Simulation summary

* rhombohedral cesium germanium iodide, +1% (11-20) biaxial strain, out-of-plane dimension fixed: optB86b-vdW theoretical direct band gap 0.864 eV [lab value: unstrained CsGeI3 (R3m): band gap = 1.6 eV]
* Ga5P2As3 (space group Cm), +4.5% uniaxial strain along [100]: HSE06@PBE theoretical direct band gap 1.341 eV [lab value: unstrained GaAs0.6P0.4 (alloy, F-43m): band gap = 1.91 eV (300 K)]
* GaB2As3 (space group P3m1), on the lattice of AlB2As3: PBEsol (remark: doubtful: the gap is so narrow that the bands may be crossed or inverted) theoretical direct band gap 0.563 eV
* Mg4Zn3O7 (space group R-3m), under uniaxial strain of +3% in the [1-100] direction, other dimensions fixed: r2SCAN theoretical direct band gap 2.464 eV
* AlSb (space group F-43m), -0.5% uniaxial strain along [111]: r2SCAN theoretical direct band gap 2.069 eV [lab value: unstrained AlSb (F-43m): smallest direct gap = 2.22 eV]
* PbH2GeO4 (space group I-42d), under an applied pressure of 6 GPa: mBJ theoretical direct band gap 5.529 eV
* GaAlO3 (space group R3): GW (G0W0 from PBEsol) theoretical direct band gap 6.362 eV [lab value: GaAlO3 (alloy, R-3c): band gap = 6.45 eV (film, XPS energy-loss onset)]
* Ge3Hf3N8 (space group R3): PBE0@PBE theoretical direct band gap 3.071 eV
* Rb2WO4 (rubidium tungstate) (space group Fd-3m): PBEsol theoretical direct band gap 4.440 eV
* ordered Si0.25Ge0.75 (space group P-4m2), -3% (001) biaxial strain, out-of-plane dimension fixed: HSE06 theoretical direct band gap 1.260 eV
* MgZnAsF (space group P3m1), at 4 GPa: HSE06@PBE theoretical direct band gap 2.027 eV
* ScBiO3 (space group Cm): r2SCAN theoretical direct band gap 2.797 eV
* Pb4SSe2Te (space group Pm): HSE06@PBE theoretical direct band gap 1.525 eV
* ScGaSi2O7 (space group C2): PBE0 theoretical direct band gap 6.860 eV
* AlCl3 (aluminum chloride) (space group C2/m), under an applied pressure of 2 GPa: HSE06@PBE theoretical direct band gap 6.511 eV
* CaCdHg6S8 (space group P-42m): PBE0@PBE theoretical direct band gap 1.665 eV
* Ga3As2Sb (space group Imm2), (100)-plane biaxial strain: -3%: HSE06@PBE theoretical direct band gap 0.875 eV
* YNbO4 (yttrium niobate) (space group Cmmm), under an applied pressure of 1.5 GPa: WC theoretical direct band gap 2.480 eV [lab value: YNbO4 (monoclinic fergusonite, C2/c) at ambient pressure: band gap = 4.56 eV (powder, 300 K, diffuse reflectance)]
* ScTaO4 (scandium tantalate) (space group I-4m2), uniaxial strain ε = -1.5% along [100]: PBEsol theoretical direct band gap 2.959 eV
* tetragonal lead titanate (space group P4mm), (100)-plane biaxial strain: +3.6%: GW (G0W0 from PBE) theoretical direct band gap 3.968 eV
* rock-salt sodium bromide: PBEsol+D3(BJ) theoretical direct band gap 4.235 eV [lab value: band gap = 7.5 eV (NaCl structure, approximate value)]
* In2GaAlSe6 (space group Cm): r2SCAN theoretical direct band gap 1.287 eV
* zinc-blende CdTe (space group F-43m): GW (G0W0 from PBE) theoretical direct band gap 1.460 eV [lab value: band gap = 1.4 eV (298 K, direct)]
* Zr3Si3N8 (space group P-6), +1.6% biaxial strain in the (0001) plane: revPBE theoretical direct band gap 2.145 eV
* B2PN, sheet, -0.8% uniaxial strain along a shortest lattice vector: HSE06 theoretical direct band gap 2.712 eV
* ordered Na0.5Li2.5Sb (space group P3m1): HSE06 theoretical direct band gap 2.081 eV
* Bi2SeTe2, atomically thin sheet: PBE theoretical direct band gap 1.293 eV
* TiSSe (space group P-3m1), in the HfSSe lattice: HSE06 theoretical direct band gap 0.386 eV
* A-lanthanum oxide, -2.4% (0001) biaxial strain, out-of-plane dimension fixed: HSE06 theoretical direct band gap 5.386 eV [lab value: La2O3 (C-form, Ia-3): optical gap = 5.6 eV (film, onset of strong absorption, UV absorption edge)]
* cubic indium phosphide (space group F-43m): GW (G0W0 from PBE) theoretical direct band gap 0.902 eV [lab value: band gap = 1.34 eV (cubic, 293 K)]
* Ce3HfO8 (space group P4/mmm), at 1.5 GPa: PBE theoretical direct band gap 1.876 eV
* SrTiO3 (space group P4mm): HSE06 theoretical direct band gap 3.763 eV [lab value: SrTiO3 (perovskite, Pm-3m): smallest direct gap = 3.75 eV (ellipsometry)]